Computed values

Within WC, Y3Pt2Hg3 (P-62m, #189) is found to have a calculated energy gap of 0.00 eV.
Within HSE06, Na2AgBi3ZrS8 (C2/m) is found to have a mean atomic volume of 24.3 Å³ per atom.
Within r2SCAN, K2UO4 (Cmmm, #65) (remark: doubtful) is found to have a conduction-band effective mass of 8.60 m_e.
Within r²SCAN+rVV10, H4NiO2I2 (Pmna, #53) (2.5 GPa) is found to have a lattice parameter a of 8.496 Å, a b of 3.881 Å, a lattice parameter c of 7.729 Å, a crystallographic density Dx of 4.542 g/cm^3, a mean distance to the closest neighbouring atom of 1.437 Å and a mean bond length between the Ni site and its 2 nearest neighbours of 1.992 Å.
Within r2SCAN, YGeTaO6 (P312, #149) is found to have a 50th-percentile optical transition energy of 9.461 eV.
Ba2PbTeO6 (C2/m, #12) was studied in PBEsol, where its mean atomic volume equals 16.1 Å³ per atom.
W2Ru7Pt (P3m1, #156) was studied in v2-sregTM, where its density of states N(E) averaged over approximately EF ± 0.2 eV equals 0.856 states/eV per atom.
Within DSH, double perovskite LiLa2NbO6 is found to have a calculated smallest direct gap of 6.405 eV.
C12H9NOS2 (P21/c, #14) (1 GPa) was studied in rVV10 (remark: doubtful: the cell isn't fully relaxed), where its minimum optical phonon frequency ω_min at the Γ point (imaginary modes negative) equals 17.85 cm^-1.
Ti4CN (Cmmm, #65) was studied in PBEsol, where its density of states N(E) averaged over approximately EF ± 0.2 eV equals 0.569 states/eV per atom.
Within PBEsol, Pd9AuSn2 (P-3m1, #164) is found to have an enthalpy of formation of -0.35 eV atom⁻¹.
CrRhPd6 (P4/mmm, #123) (-2% (110) biaxial strain) was studied in r2SCAN (remark: doubtful), where its net magnetic moment μ equals 0.00 μB per atom.
cubic Laves phase YCo2 (Fd-3m) was studied in r2SCAN, where its mean atomic volume equals 15.4 Å³ per atom. Measurements on it find a volume of 15.65 Å³/atom (diffraction).
Within PBEsol, Cd5Hg2Se7 (R3m, #160) is found to have an enthalpy of formation of -0.45 eV atom⁻¹.
Sb2Au2Sn (P3m1) was studied in PBEsol+D3(BJ), where its density of states N(E) averaged over approximately EF ± 0.2 eV equals 0.472 states/eV per atom.
Within LDA, TiCo5 (F-43m, #216) is found to have a density of states N(E) averaged over approximately EF ± 0.2 eV of 1.430 states/eV per atom, an electron spin polarization in an energy window around EF of -60.22 % and a largest local spin magnetic moment μ_spin of 1.593 μB.
Within HSE06+D3(BJ), C8H5BrN2O6 (P-1, #2) (remark: doubtful: it includes the strain energy of another functional's geometry) is found to have an enthalpy of formation of -0.21 eV atom⁻¹.
Within r2SCAN, K2SrCdSb2 (P-4m2) is found to have a conduction-band effective mass of 0.13 m_e.
Within r²SCAN+rVV10, Mo5Ru3Ni2 (Cm, #8) is found to have a mean atomic volume of 13.9 Å³ per atom.
Ti2Co4GaAl (I-4m2) was studied in PET-OMat-S (machine-learned potential), where its enthalpy of formation equals -0.48 eV atom⁻¹.
Within r2SCAN, Ru3Ni2GeSi4 (Amm2, #38) is found to have a density of states N(E) averaged over approximately EF ± 0.2 eV of 0.231 states/eV per atom.
BaCaHg2As2 (P-3m1, #164) was studied in HSE06 (remark: doubtful: it includes the strain energy of another functional's geometry), where its enthalpy of formation equals -0.67 eV atom⁻¹.
K2Li2HfS4 (C2/m, #12) was studied in HSE06, where its lattice parameter a equals 14.34 Å, its b equals 3.865 Å, its lattice parameter c equals 7.420 Å, its crystallographic density Dx equals 3.432 g/cm^3, its mean distance to the closest neighbouring atom equals 2.567 Å and its conventional unit-cell parameter β equals 110.2 degrees.
La2Y2O4I3Br (I4mm, #107) (constrained to the La2Bi2O4I3Br lattice) was studied in evGW0@PBEsol, where its calculated energy gap equals 5.58 eV.
Within PBEsol, Sr2UMgO6 (Fm-3m, #225) is found to have a C44 of 54.63 GPa, a polycrystalline Poisson's ratio ν (Hill average) of 0.290, a polycrystalline longitudinal sound velocity of 5.545 km/s, a polycrystalline transverse sound velocity of 3.013 km/s and a θD from elastic constants of 417.8 K.
TiSn3SSe7 (P3m1, #156) (+1.5% (0001) biaxial strain) was studied in rVV10, where its mean atomic volume equals 25.9 Å³ per atom.
Within PBEsol, YSc4InN6 (P2/m) (on the lattice of YSc4GaN6) is found to have a reciprocal of the direction-averaged inverse hole effective mass of 0.351 m_e.
2H-NbS2 (P63/mmc) (+0.75% uniaxial strain along [1-100]) was studied in LDA, where its density of states N(E) averaged over approximately EF ± 0.2 eV equals 0.868 states/eV per atom, its strain energy equals 0.660 meV atom⁻¹ and its uniaxial tensile stress (negative in compression) equals 1.348 GPa.
HfZr2Pt4Bi4 (I-42m, #121) (shear strain of +3.38% between the [100] and [001] directions) was studied in MACE-MPA-0 (machine-learned potential), where its strain energy equals 3.254 meV atom⁻¹ and its shear stress equals 1.210 GPa.
Ru12Al2Ge (I4/m, #87) was studied in PBEsol+DMFT, where its max. long-lived d moment (PM state) equals 0.186 μB, its max. d-shell μ_inst equals 1.574 μB and its quasiparticle mass renormalisation equals 1.252.
Within HSE06, In5AlP4Sb2 (Pm, #6) is found to have a calculated energy gap of 0.41 eV.
Within HSE06, alpha-Cd3P2 is found to have a calculated smallest direct gap of 0.757 eV. In experiments on it, the band gap is 0.5 eV.